At the GW (G0W0@r2SCAN) level, In₂CaAs₂ (space group R-3m) shows a calculated E_g of 0.48 eV. According to PBEsol, MgC2 (space group P42/mnm) (+1% biaxial strain in the (001) plane, other dimensions held) has a calculated E_g of 2.38 eV. According to GW (G0W0@r2SCAN), ordered Sc₂Se₁.₇₅S₁.₂₅ (space group C2) has a calculated E_g of 2.05 eV. According to HSE06, VSb₂ (vanadium diantimonide) (space group I4/mcm) (biaxial ε_∥ = -2%, (110) plane) has a calculated E_g of 0.00 eV. At the HISS level, Cu₂GeTe₃ (copper germanium telluride) (space group Imm2) (ε_[001] = -2.25%, uniaxial) shows a calculated E_g of 0.00 eV. According to SCAN+rVV10, D019 SnFe₃ (biaxial ε_∥ = +1.2%, (0001) plane) has a calculated E_g of 0.00 eV. According to QSGW, BN (boron nitride) (space group P-6m2) has a calculated E_g of 7.06 eV. In the lab, it shows an optical gap of 6.04 eV (deep-UV cryogenic micro-photoluminescence of the exciton). At the HSE06 level, TaHf₃CN₃ (space group P4/mmm) shows a calculated E_g of 0.00 eV. At the SCAN level, CuNi (space group Pm-3m) shows a calculated E_g of 0.00 eV. According to HSE06, Ba2STe (space group R3m) has a calculated E_g of 2.46 eV. According to PBEsol, YBa₃ (space group Pmm2) has a calculated E_g of 0.00 eV. At the HSE06 level, diamond (carbon) shows a calculated E_g of 5.31 eV. In experiments on it, the band gap is 5.45 eV (diamond, 298 K). At the SCAN0 level, Ga3PAs2 (space group Pmm2) shows a calculated E_g of 2.49 eV. At the DD-r2SCANH level, InVO4 (space group Cmcm) (+0.75% biaxial strain in the (100) plane) shows a calculated E_g of 5.90 eV. At the HSE06 level, Al₂GaBP₄ (space group P3m1) (+1.5% biaxial (0001) strain at constant perpendicular cell length) shows a calculated E_g of 1.45 eV. According to DD-r2SCANH, wurtzite magnesium telluride has a calculated E_g of 4.01 eV. In experiments on it, the band gap is 3.49 eV (β, wurtzite, direct). At the MN12-SX level, Ga2TeS (space group R3m) (at 2 GPa) shows a calculated E_g of 1.31 eV. At the HSE06 level, MgP4 (space group P21/c) shows a calculated E_g of 1.22 eV. At the optB88-vdW level, SnLiKS₂ (space group C2/m) shows a calculated E_g of 1.59 eV. According to sX-LDA, ordered BeSe₀.₄Te₀.₆ (space group I-4m2) has a calculated E_g of 2.22 eV. At the PBEsol level, ordered LaAl₀.₅In₀.₅O₃ (space group R-3) shows a calculated E_g of 4.15 eV. According to AM05, Ru3Rh (space group P63/mmc) has a calculated E_g of 0.00 eV. According to PBEsol, In₂Te₃ (indium(III) telluride) (space group P2₁/m) (lattice parameters set to Sc₂Te₃ values) has a calculated E_g of 0.00 eV. Experimentally, unstrained In2Te3 (F-43m) has a band gap of 1.04 eV (298 K, indirect). According to rMS-RPBEl, SnNi₂V (space group Fm-3m) (lattice parameters set to NbNi₂Sn values) has a calculated E_g of 0.00 eV.